Simulation summary

Na₂SbBr₅ (space group C2, #5); r2SCAN+rVV10; net magnetic moment 0.00 μB/atom
LaCeFe₂O₆ (space group Pmc2₁, #26); r2SCAN+U; computed least direct gap 0.32 eV
Pb2TiTcO6 (space group Pnc2); r2SCAN+U; formation energy -2.06 eV/atom
RhOF (space group P4₂/m, #84), gap: HSE06, wavelength: 589, thickness: 500; r2SCAN with independent particles and HSE06's gap, where absorption reaches 1 per μm (remark: by direct transitions alone, 0.31 eV above the indirect gap); photon energy at which absorption reaches 1 per μm 2.21 eV
Mn₄FeIr₃ (space group P4/mmm, #123); r²SCAN; density 13.10 g/cm³; energy above competing phases 38 meV/atom; cohesive energy 5.22 eV/atom; states at Fermi level 0.62 per eV per atom
La₂TaSbO₈ (space group Cm, #8); HSE; formation energy -2.88 eV/atom
Cs₂LiGaF₆ (space group P-3m1, #164); GGA-PBE; shear modulus 9 GPa; Young's modulus 23 GPa
ErPdGe (space group Imm2, #44); GGA-PBE; formation energy -0.97 eV/atom
Ni₂Mn₃O₈ (space group C2/m, #12); r²SCAN; net magnetic moment 0.38 μB/atom
LiLuO₂ (space group Fd-3m, #227); HSE; formation energy -2.92 eV/atom
Y₂CuO₄ (space group Cmce, #64); GGA-PBEsol; density 5.91 g/cm³; states at Fermi level 0.13 per eV per atom
Na2CoO3 (space group Cmcm); r²SCAN; largest atomic moment 2.75 μB; magnetisation 0.00 T; lead of parallel spins over the best other order -386.9 meV per magnetic atom
RbKO (space group R-3m, #166); rev-vdW-DF2; density 2.97 g/cm³; energy above competing phases 25 meV/atom
Sr₃Co₂O₆ (space group C2/c, #15); r2SCAN+U; density 5.28 g/cm³; energy above competing phases 10 meV/atom
V₅O₆ (space group C2/m, #12); r2SCAN+U; largest atomic moment 2.10 μB; magnetisation 0.00 T; lead of parallel spins over the best other order -234.6 meV per magnetic atom
ScZr3 (space group P63/mmc); r²SCAN; volume 23.6 Å³/atom
Mg4HgS5 (space group P-3m1); r2SCAN+rVV10; volume 18.9 Å³/atom
Ar₂K₃F₃ (space group I4/mmm, #139); r2SCAN+rVV10; volume 24.6 Å³/atom
brownmillerite Sr₂Mn₂O₅ (space group Ima2, #46); r2SCAN+U; volume 13.3 Å³/atom; vs measured: Sr2Mn2O5 (Pbam): volume 12.58 Å³/atom (diffraction)
Tl₂Ge₂Se₅ (space group C2/c, #15); HSEsol; volume 28.9 Å³/atom; vs measured: volume 29.15 Å³/atom (diffraction)
Cs2PuO4 (space group I4/mmm); r²SCAN; formation energy -2.45 eV/atom
L12 TiNi₃; BEEF-vdW; formation energy -0.46 eV/atom; vs measured: TiNi3 (P63/mmc): formation enthalpy -140.3 kJ/mol
Sc₃Pt₃BeSi₂ (space group P-62m, #189); PBEsol, quasi-harmonic to first order; mean linear thermal expansion at 300 K by PBEsol 8.9 10⁻⁶/K; mean linear thermal expansion from 300 to 1000 K by PBEsol 9.6 10⁻⁶/K; mean Grüneisen parameter at 300 K by PBEsol 1.71
thallium gallium diselenide (TlGaSe₂) (space group I-4m2, #119); HSE; computed least direct gap 1.68 eV
KTl₃CrF₅ (space group R32, #155); r2SCAN+U; density 5.60 g/cm³; energy above competing phases 361 meV/atom
KLaO2 (space group P63/mmc); HSE; computed least direct gap 4.69 eV
LuPt₂Ge₂ (space group P4/nmm, #129); r²SCAN; density 13.21 g/cm³; energy above competing phases 64 meV/atom; cohesive energy 5.52 eV/atom; states at Fermi level 0.43 per eV per atom
YbHCl (space group P4/nmm, #129); r²SCAN; density 7.18 g/cm³; energy above competing phases -28 meV/atom; cohesive energy 3.58 eV/atom; vs measured: density 6.875 g/cm³ (PbFCl type (matlockite), single crystal, X-ray density, single-crystal X-ray diffraction)
Na3AcO3 (space group Pm-3m); DD-r2SCANH with spin-orbit coupling; computed band gap 2.47 eV
Li₃Ni₄Al₃O₁₀ (space group Pm, #6); r2SCAN+U; net magnetic moment 0.00 μB/atom
PbLu₂F₈ (space group Cm, #8); HSE; volume 13.5 Å³/atom
NiAs-type chromium monotelluride; GGA-PBE; volume 23.2 Å³/atom; vs measured: volume 21.31 Å³/atom (diffraction)